At the GGA-PBEsol level, cubic Sc₃LaN₄ in P-43m shows a volume of 15.8 A^3/atom.
At the PET-MAD-S 1.6 (machine-learned potential) level, orthorhombic Zr₂NbC in Cmcm shows a volume of 17.0 A^3/atom.
At the rev-vdW-DF2 level, tetragonal NbZrGe₂Sb₂ in P4mm shows a volume of 20.1 A^3/atom.
According to HSE12s, tetragonal IrMo in P4/mmm has a volume of 14.4 A^3/atom. Experimentally, IrMo (Pmma) has a volume of 14.64 Å³/atom (diffraction).